Simulation summary

## MoSi2-type Au2Al
AM05 results
near-Fermi-level density of states (DOS, window half-width ≈ 0.2 eV): 0.230 states/eV per atom
average vF: 11.85 10⁵ m/s

## Pd4Ge2Si3 (Amm2)
r²SCAN results
near-Fermi-level density of states (DOS, window half-width ≈ 0.2 eV): 0.331 states/eV per atom

## Al2CuRh (P4mm), -1% equibiaxial strain in (001)
GGA-PBE results
near-Fermi-level density of states (DOS, window half-width ≈ 0.2 eV): 0.424 states/eV per atom
average vF: 4.828 10⁵ m/s
strain energy per atom: 2.094 meV atom⁻¹

## PtSr2TeO6 (I4/m), P = 2 GPa
GGA-PBE results
mean atomic volume: 13.7 Å³ per atom

## TlNaO (P6_3mc), -0.5% equibiaxial strain in (0001)
GGA-PBEsol results
electron effective mass m*: 0.26 m₀

## SnCdO3 (C2/m)
LDA results
remark: doubtful: it includes the strain energy of another functional's geometry
ΔHf: -1.61 eV/atom

## Ni2PdPtSi4 (Pm), -1% equibiaxial strain in (001)
MACE-MPA-0 (machine-learned potential) results
mean atomic volume: 13.5 Å³ per atom

## Ga3In2P4As (Imm2), +0.8% equibiaxial strain in (010)
GGA-PBE results
maximum distance from In to its first-shell neighbors: 2.568 angstrom
strain along the (010) plane normal: -0.440 %

## Pt2Co3Si10 (I4/mmm), -0.5% equibiaxial strain in (100)
GGA-PBEsol results
mean atomic volume: 13.7 Å³ per atom

## MgSn3O4 (R3m)
LDA results
ΔHf: -1.48 eV/atom

## ZrSiO4 (Cmmm), lattice parameters set to GeSiO4 values
GGA-PBE results
frequency of the lowest Γ-point optical mode (negative values denote imaginary frequencies): -174.6 cm⁻¹

## Zn2CdSeTe2 (P3m1)
PET-MAD-S 1.6 (machine-learned potential) results
single-crystal elastic constant C44: 17.48 GPa
isotropic Poisson ratio (VRH): 0.310
longitudinal sound velocity vl (polycrystalline): 3.581 km s⁻¹
aggregate shear-wave velocity VS: 1.880 km s⁻¹
Debye temperature (elastic): 204.7 K

## MgSrS2 (R-3m), uniaxial [11-20] strain of +1%
PET-MAD-S 1.6 (machine-learned potential) results
frequency of the lowest Γ-point optical mode (negative values denote imaginary frequencies): 132.8 cm⁻¹

## RuNi2Si (Fm-3m)
GGA-PBEsol results
near-Fermi-level density of states (DOS, window half-width ≈ 0.2 eV): 1.235 states/eV per atom
average vF: 1.689 10⁵ m/s

## TiBiFe2O6 (R3), +3.38% shear strain between [11-20] and [0001]
GGA-PBE results
remark: not the ground state
near-Fermi-level density of states (DOS, window half-width ≈ 0.2 eV): 0.550 states/eV per atom
near-EF spin polarization: -99.98 %
maximum site-projected spin moment: 3.816 μ_B
strain energy per atom: 1.525 meV atom⁻¹
shear stress: 1.233 GPa

## NbHfSr2O6 (Pmmm)
GGA-PBEsol results
near-Fermi-level density of states (DOS, window half-width ≈ 0.2 eV): 0.222 states/eV per atom

## CdGeN2 (P3m1), +3% biaxial strain in the (0001) plane
rSCAN results
near-Fermi-level density of states (DOS, window half-width ≈ 0.2 eV): 0.138 states/eV per atom

## AlMo (P-6m2)
MACE-MPA-0 (machine-learned potential) results
mean atomic volume: 15.5 Å³ per atom

## ZrTa2C3 (P21/m), +1% uniaxial strain along [001]
r²SCAN results
cell length a: 5.553 angstrom
cell parameter along the b axis: 3.198 angstrom
c lattice constant: 7.928 angstrom
crystal density: 11.54 g/cc
avg. NN distance rNN: 2.248 angstrom
smallest first-neighbour distance of tantalum: 2.231 angstrom

## fluorite-type SrCl2 (Fm-3m)
HSE06+D3(BJ)-ATM results
theoretical lowest direct bandgap: 6.810 eV
experiment: band gap = 7.5 eV (Cl K and L2)

## MgIn3 (Pm-3m)
r²SCAN results
theoretical VBM–CBM gap: 0.00 eV

## CoNiCu (I4mm)
EAM (force field) results
mean atomic volume: 11.3 Å³ per atom

## hexagonal Co2Ge (P63/mmc), at 10 GPa
SCAN results
near-Fermi-level density of states (DOS, window half-width ≈ 0.2 eV): 0.808 states/eV per atom

## TiNb2Sr3O9 (P-3m1)
MACE-MPA-0 (machine-learned potential) results
mean atomic volume: 13.2 Å³ per atom

## CrO3 (Ama2), -2.4% equibiaxial strain in (001)
r2SCAN+rVV10 results
strain energy per atom: 3.595 meV atom⁻¹
average in-plane stress (tensile positive): -1.837 GPa

## WNbSe2Te2 (P3m1)
rev-vdW-DF2 results
ΔHf: -0.45 eV/atom

## GaAl2P2As (P3m1)
HSE06+D3(BJ) results
theoretical lowest direct bandgap: 2.608 eV

## SnHfSe4 (P4/mmm), P = 4 GPa
PW91 results
theoretical VBM–CBM gap: 0.00 eV

## Al2NP (R3m)
PET-MAD-S 1.6 (machine-learned potential) results
Hill-averaged shear modulus GH: 67.80 GPa
VRH Young's modulus: 171.5 GPa
single-crystal elastic constant C11: 206.0 GPa
single-crystal elastic constant C12: 60.29 GPa
single-crystal elastic constant C13: 71.42 GPa
single-crystal elastic constant C33: 293.2 GPa

## Si2CGe (P-4m2), uniaxial [100] strain of -1%
GGA-PBE results
remark: doubtful
strain energy per atom: -1.045 meV atom⁻¹

## NbTiN2 (P4/mmm), uniaxial [001] strain of -0.8%
GGA-PBE results
remark: doubtful: the k-mesh, or the interpolation on it, may be too coarse
near-Fermi-level density of states (DOS, window half-width ≈ 0.2 eV): 0.481 states/eV per atom
average vF: 7.439 10⁵ m/s

## W3MoS8 (P-6m2), +4.5% biaxial strain in the (0001) plane
PBE+D3(BJ) results
strain along the (0001) plane normal: -1.389 %